First-principles data

[HSE06] Al2 As3 In2 P1 [Pmm2]: calculated direct band gap = 1.665 eV
[HSE06] CaWO4 [P2/c], -1.6% biaxial strain in the (100) plane: calculated direct band gap = 5.192 eV
[HSE06] B1 magnesium selenide, (001) plane strained biaxially by -2%: calculated direct band gap = 3.660 eV [observed: unstrained MgSe (zincblende, F-43m): band gap 4.0 eV]
[r2SCAN] N1 O2 Ti1 Y1 [I212121]: calculated direct band gap = 1.954 eV
[HSE06+D3(BJ)] Al2 Ge1 O6 Zn1 [P-3m1]: calculated direct band gap = 0.527 eV
[r²SCANh] As1 Ga2 N1 [P-4m2] (remark: doubtful: the k-mesh, or the interpolation on it, may be too coarse): calculated direct band gap = 0.234 eV
[HISS] Cd1 Hg3 S1 Te3 [Amm2], (001) plane strained biaxially by +1.6%: calculated direct band gap = 0.423 eV
[HSE06] SrPbHf2O6 [Imm2]: calculated direct band gap = 4.833 eV
[HSE06] H1 Lu1 S1 [P-6m2]: calculated direct band gap = 3.005 eV
[r²SCAN0] aluminium oxide [P63/mmc], same cell size and shape as Ga2O3: calculated direct band gap = 6.249 eV [observed: unstrained Al2O3 (hR10, R-3c): band gap 8.7 eV (ceramic, >99% purity)]
[evGW@r²SCAN] Ba1 Nb1 O6 Sc1 Sr1 [Cm], (001) plane strained biaxially by +1%: calculated direct band gap = 5.223 eV
[evGW0@r²SCAN] Mg5 S1 Se1 Te3 [R3m], -1.6% [0001] uniaxial strain: calculated direct band gap = 3.327 eV
[LDA] C40 CrSi2 [P6222], at 10 GPa: calculated direct band gap = 0.533 eV [observed: CrSi2 (P6222) at ambient pressure: smallest direct gap 0.67 eV (optical absorption)]
[HSE06] C1 Si5 [C2/m] (remark: doubtful): calculated direct band gap = 0.245 eV
[evGW0@r²SCAN] Au2 Bi1 Na4 P1 [Amm2]: calculated direct band gap = 0.647 eV
[HSE06] Ba1 Hg1 O2 [P63/mmc]: calculated direct band gap = 3.877 eV
[HSE06] Zr3Pd4As4 [I-42m]: calculated direct band gap = 1.141 eV, harmonic average of the effective mass of holes over crystal directions = 0.276 m0
[Hartree-Fock] Al3 As1 P2 [I-4m2], (001)-plane biaxial strain: +1.5%, cell clamped out of plane: calculated direct band gap = 8.295 eV
[r2SCAN] N2 Si1 [Pa-3]: calculated direct band gap = 6.353 eV
[PBE0+SOC] Hf1 O3 Zn1 [Amm2]: calculated direct band gap = 5.191 eV
[HISS] barium metaantimonate [Pbam]: calculated direct band gap = 4.620 eV, harmonic average of the effective mass of holes over crystal directions = 1.382 m0, Hill-averaged shear modulus G_H = 89.18 GPa, aggregate Young's modulus Y (VRH) = 224.3 GPa, Poisson's ratio from the Hill-averaged bulk and shear moduli = 0.258, longitudinal sound velocity v_l (polycrystalline) = 6.438 km/s
[r²SCAN+D3(BJ)] Cd1 F1 O2 Sb1 [P21/m]: calculated direct band gap = 2.620 eV
[HSE06] LiMgZrAu [F-43m]: calculated direct band gap = 0.602 eV
[r2SCAN] rhombohedral LaGaO3 [R-3c], +2.4% uniaxial strain along [1-100]: calculated direct band gap = 4.386 eV [observed: unstrained LaGaO3 (orthorhombic perovskite, Pnma): band gap 4.4 eV]
[GW (G0W0 from HSE06)] Cs1 H1 Na1 P1 [P3m1], under an applied pressure of 3 GPa: calculated direct band gap = 3.385 eV
[HSE06] Pt2IBr3 [P1], -3% biaxial strain in the (001) plane, other dimensions held: calculated direct band gap = 2.457 eV
[r2SCAN] Al2 C2 Ca1 [P-3m1]: calculated direct band gap = 2.210 eV
[rSCAN] ordered Sc0.5In0.5N [P-4m2], -1.5% [001] uniaxial strain: calculated direct band gap = 2.335 eV
[HSE06] B1 Ga1 Li2 S4 [I-4], same cell size and shape as Li2ScBS4: calculated direct band gap = 4.503 eV
[sX-LDA] lutetium disilicate [C2/m]: calculated direct band gap = 6.234 eV [observed: optical gap 7.15 eV (10 K, exciton peak in synchrotron VUV luminescence excitation)]
[HSE06] As2 Ba1 Ca1 Cd1 [Cmc21], same cell size and shape as BaCaCdSb2: calculated direct band gap = 0.806 eV
[HISS] Al3 B1 N2 P2 [P-4m2], (001)-plane biaxial strain: +2.4%, cell clamped out of plane: calculated direct band gap = 1.753 eV, E_strained − E_unstrained = 16.78 meV/atom, average in-plane stress (tensile positive) = 8.431 GPa